DFT results

| crystal | space group | system | functional | remark | result | observed |
|---|---|---|---|---|---|---|
| BaPbHgO2Cl2 | Cm, #8 | - | GW (G0W0 from r²SCAN) | - | calculated direct gap E_g,dir 4.358 eV | - |
| LuHfN2 | R-3m, #166 | - | r2SCAN meta-GGA | - | N(E) within ~0.2 eV of E_F 0.207 states/eV per atom; mean Fermi speed 9.356 10⁵ m/s | - |
| BaLaCuS2Te | Cmcm | - | DFT (PBEsol) | - | m_e* 0.75 m0 | - |
| V2Co | P-3m1, #164 | - | DFT-LDA | - | N(E) within ~0.2 eV of E_F 1.333 states/eV per atom; spin polarisation in the vicinity of the Fermi level 29.98 %; largest local magnetic moment (spin contribution) 0.626 Bohr magnetons | - |
| HgAs2 | Pna21, #33 | - | HSE06 hybrid DFT | - | formation energy from the elements -0.02 eV per atom | - |
| BaPb2Te3 | P-3m1, #164 | - | HLE17 | - | direction-averaged hole mass m_h (harmonic mean) 0.622 m0 | - |
| HfTi2SSe5 | P3m1, #156 | - | HSE06 hybrid DFT | doubtful | calculated band gap 0.37 eV | - |
| RbMnBi | P4/nmm, #129 | - | DFT (PBEsol) | not the ground state; doubtful | magnetocrystalline anisotropy energy (MAE, easy axis positive) -0.930 meV/atom; volumetric magnetocrystalline anisotropy K_mc (positive for easy axis, negative for easy plane) -4.561 MJ/m³ | - |
| MoIn2SbO8 | Cmmm, #65 | - | PET-OMat-S (machine-learned potential) | - | Voigt–Reuss–Hill shear modulus 70.86 GPa; VRH Young's modulus 185.7 GPa; ν_H 0.311; polycrystalline longitudinal elastic wave velocity v_l 6.400 km s⁻¹; v_t (polycrystal) 3.354 km s⁻¹; elastic Debye temperature θ_D 479.5 K | - |
| BaCoGa6 | P4/mmm, #123 | - | SG4 | - | N(E) within ~0.2 eV of E_F 0.440 states/eV per atom | - |
| AuGaSe2 | Ibam, #72 | - | rev-vdW-DF2 | - | formation energy from the elements -0.18 eV per atom | - |
| cadmium polonide | F-43m, #216 | - | DFT (PBEsol) | - | calculated band gap 0.00 eV | - |
| Zr4S2Se5Te | P3m1 | +0.75% biaxial strain in the (0001) plane | rev-vdW-DF2 | - | mean atomic volume 25.3 A^3/atom | - |
| Li2GeTe3 | P1, #1 | - | r2SCAN meta-GGA | - | K_0 17 GPa | - |
| gamma-tellurium dioxide | - | uniaxially strained by +2% along [001], zero transverse strain | r2SCAN meta-GGA | - | calculated direct gap E_g,dir 3.683 eV | unstrained TeO2 (alpha-TeO2 (paratellurite), P41212): smallest direct gap 3.79 eV (powder, diffuse reflectance spectroscopy) |
| α-YDS | P-1, #2 | [001] axis strained uniaxially by +1% | optB88-vdW | - | calculated direct gap E_g,dir 4.993 eV | - |